Computed values

| Formula | Space group | System | measured | Method | Result |
|---|---|---|---|---|---|
| CoHPO3·H2O | Pmn21 | - | - | r2SCAN+U+rVV10 | magnetization M 0.0 Bohr magnetons per atom |
| GeSiH2Cl2 | Pmmn | (100) surface | - | r²SCAN | surface formation energy 0.0 J/m² |
| CrBO3 | R-3c | - | volume = 8.59 Å³/atom (diffraction) | HSE06 | atomic volume 9 Å3/atom |
| CsAg3I4 | C2/m | - | - | r2SCAN+rVV10 | magnetization M 0.0 Bohr magnetons per atom |
| GeV2O4 | Fd-3m | - | - | r²SCAN | magnetization M 0.0 Bohr magnetons per atom |
| CaPdCu4 | F-43m | - | - | r²SCAN | theoretical density 7.72 g/cm³; energy above the lowest-energy combination of other phases 42 meV atom⁻¹; energy of cohesion 3.83 eV atom⁻¹; DOS at the Fermi level 0.26 per eV per atom |
| Ag3TaTe4 | I-42m | (100) surface | - | r²SCAN | surface formation energy 0.1 J/m² |
| AlMoO4 | C2/m | - | - | HSE06 | computed band gap 2.2 eV |
| Be3B2N4 | P6_3mc | - | - | r²SCAN | r2SCAN electronic dielectric constant 4.47 |
| A-site-ordered perovskite GdCu3Mn4O12 | - | (110) surface, slab: large | - | RPBE | energy of hydrogen adsorption with the revised Perdew–Burke–Ernzerhof (RPBE) functional -1.30 eV; energy of chlorine adsorption with the revised Perdew–Burke–Ernzerhof (RPBE) functional -0.26 eV; hydrogen adsorption energy minus chlorine adsorption energy calculated with the RPBE functional -1.04 eV |
| NiPd5 | P4/nmm | (106) surface | - | r²SCAN | E_vac − E_F 5.1 eV |
| BaAl3Si | P4/nmm | - | - | r²SCAN | atomic volume 23 Å3/atom |
| TaVAuC | P-3m1 | - | - | r²SCAN | theoretical density 13.35 g/cm³; energy above the lowest-energy combination of other phases 85 meV atom⁻¹; energy of cohesion 6.33 eV atom⁻¹; DOS at the Fermi level 0.71 per eV per atom |
| TlGeCl3 | Pc | - | - | r2SCAN+rVV10 | bulk modulus 16 GPa |
| Ni5Pt10CuZn3Al | Pm | (11-3) surface | - | r²SCAN | E_ad (intact H2O, r2SCAN) -0.64 eV |
| Sr4La2Fe2Ga2O13 | Cmmm | - | - | r2SCAN+U | maximum on-site magnetic moment 3.88 μ_B; energetic preference for ferromagnetism over the lowest-lying alternative ordering -104.9 meV per magnetic atom |
| Co3PtAl4 | R-3m | - | - | r²SCAN | atomic volume 12 Å3/atom |
| Ta6PdTe | Cmcm | - | - | GGA-PBEsol | ΔH_f -0.1 eV atom⁻¹ |
| Rb3VO4 | Pnma | - | - | derived from the study of a defect (r2SCAN, against HSE06's band edges), and from the study of self-trapping (r2SCAN, with the carrier's self-interaction removed) | energy cost of replacing a hole with a proton -1.36 eV |
| SrLa3Al2Ir2O12 | R-3 | (11-20) surface | - | r²SCAN | surface formation energy 1.5 J/m² |
| AlVO4 | C2/m | - | - | r2SCAN+rVV10 | theoretical density 3.73 g/cm³; energy above the lowest-energy combination of other phases -32 meV atom⁻¹; energy of cohesion 6.23 eV atom⁻¹ |
| Ni(NO3)2 | I4_1/a | (121) surface | - | r2SCAN+U | surface formation energy 0.2 J/m² |
| YZr4O9 | P1 | - | - | r2SCAN+rVV10 | computed band gap 0.3 eV |
| tetragonal scheelite BiVO4 | I4_1/a | - | - | HSE06 | computed smallest direct gap 3.33 eV |